DFT results

zirconium dioxide (ZrO2) (#12), (010) face, 11.8 Å film / HISS+SOC / computed E_g^dir 6.236 eV; vs measured: bulk ZrO2 (monoclinic, P21/c): smallest direct gap = 5.3 eV (electron energy loss spectroscopy)
LaPtI (#164), 2D sheet, 2 layers / rVV10 / computed E_g^dir 1.295 eV
Ba2MgF6, (100)-oriented film, about 8 Å thick (on the ordered crystal's own axes), with H for the outermost F / HISS / computed E_g^dir 4.862 eV
MgCdSeTe (R3m), (11-20) surface, 8.8 Å film / HISS+SOC / computed E_g^dir 2.876 eV
CaLaPTe (#160) / HSE06 / computed E_g^dir 2.069 eV / reciprocal of the direction-averaged inverse hole effective mass 0.358 m0
(010) BaAuSbTe3 surface (#11), 4.4 Å film / r²SCAN / computed E_g^dir 1.060 eV
LiN3 (R-3m), (11-20) surface, 9.7 Å film / PBEsol / computed E_g^dir 3.545 eV
(11-20) SrGaSiH surface (#156), 4.2 Å film / GW (G₀W₀@PBE) / computed E_g^dir 2.208 eV